Calculated properties

1. ordered In₀.₅Ga₁.₅O₃ [#146], under uniaxial strain of -1.5% in the [0001] direction: DFT-PBEsol hole effective mass m_h* harmonically averaged over directions 1.579 mₑ, strain energy per atom 1.859 meV atom⁻¹, uniaxial normal stress (compression negative) -3.511 GPa
2. Si₂CN₄ [#41], +1.2% biaxial strain parallel to (001): PBE+D3(BJ) conduction-band effective mass 1.01 mₑ
3. HgSbSeS₂, two-dimensional (2D) nanosheet: LAK electron affinity χ 4.57 eV
4. KNaMgF₄ [#107]: mBJ (remark: doubtful) hole effective mass m_h* harmonically averaged over directions 7.180 mₑ
5. cubic CaZrO₃ [#221], at 1.5 GPa: DFT (r2SCAN) volume per atom 13.8 Å³ per atom [measured: CaZrO3 (Pm-3m) at ambient pressure: volume 12.99 Å³/atom (diffraction)]
6. CsKMoF6 [F-43m], +0.8% uniaxial strain along [111]: DFT (LDA) magnetic moment 0.22 μB/atom
7. SnSi4Ge5 [R3m], +2% biaxial strain in the (0001) plane: MACE-MPA-0 (machine-learned potential) strain energy per atom 7.379 meV atom⁻¹, avg. in-plane stress (+ = tension) 2.474 GPa
8. BaCr₂O₄ [#31]: DFT (r2SCAN) magnetic moment 0.00 μB/atom
9. ordered Nb₀.₄Ta₀.₆C [#160]: PET-OMAD-S (machine-learned potential) lowest zone-center optical phonon frequency (negative if imaginary) 62.71 cm^-1
10. ordered Zr₀.₂₅Hf₀.₇₅N [#166]: DFT-PBE DOS near E_F (about ±0.2 eV) 0.307 states/eV per atom
11. MoAl₂ [#225]: DFT (r2SCAN) DOS near E_F (about ±0.2 eV) 0.537 states/eV per atom, Fermi velocity averaged over the Fermi surface 5.685 10⁵ m/s, electron spin polarization in an energy window around E_F -23.78 %, largest local magnetic moment (spin contribution) 1.673 μ_B
12. TiPtAl₂ [#225], at the lattice parameters of TiNiAl₂: DFT-PBE DOS near E_F (about ±0.2 eV) 0.610 states/eV per atom, Fermi velocity averaged over the Fermi surface 3.013 10⁵ m/s, electron spin polarization in an energy window around E_F 72.78 %, G_H 76.32 GPa, polycrystalline Young's modulus (Hill) 201.9 GPa, C11 251.6 GPa